Simulation summary

| Crystal | Space group | Functional | Remark | Result | observed |
|---|---|---|---|---|---|
| Mo3N2 | R-3m | rVV10 | - | average volume per atom 11.6 A^3/atom | - |
| CsLi2Cl2I | P21/m | HSE06 hybrid DFT | without LO-TO splitting | top zone-centre optical mode 473 cm⁻¹ | - |
| La3Y3Mg2InAl3 | Imm2 | PET-OMat-S (machine-learned potential) | - | transverse wave speed cT in a polycrystalline solid 2.467 km s⁻¹; Debye temperature from elastic wave velocities 271.6 K | - |
| CO2 | R-3c | rev-vdW-DF2 | - | average volume per atom 14.0 A^3/atom | CO2 (Pa-3): volume = 14.82 Å³/atom (150 K, diffraction) |
| YW2B6 | P6/mmm | HSE06 hybrid DFT | - | calculated E_gap 0.00 eV | - |
| HgGaF4 | P-1 | HSE06+D3(BJ) | - | compression modulus 39 GPa | - |
| ZnTe | P63mc | HSE06 hybrid DFT | - | calculated smallest direct gap 2.243 eV | ZnTe (F-43m): band gap = 2.26 eV (298 K) |
| Be2CuAlS4 | I-42m | GW (G0W0 from PBEsol) | - | calculated E_gap 3.34 eV | - |
| SrNiZnAl2 | I4mm | HSEsol | without LO-TO splitting | top zone-centre optical mode 295 cm⁻¹ | - |
| Li3AuSe2 | R-3c | MS-B86bl | - | hole eff. mass (directional harmonic avg.) 0.680 m₀ | - |
| Ti3Si4C7 | R3m | HSE06 hybrid DFT | - | calculated smallest direct gap 1.978 eV; hole eff. mass (directional harmonic avg.) 0.724 m₀; G_VRH 80.71 GPa; E_VRH 213.8 GPa; elastic modulus C11 388.6 GPa; elastic modulus C12 117.1 GPa | - |
| alpha-BaZrP2O8 | C2/m | r2SCAN meta-GGA | - | highest Gamma-point phonon wavenumber of the calculated cell 1192 cm⁻¹ | - |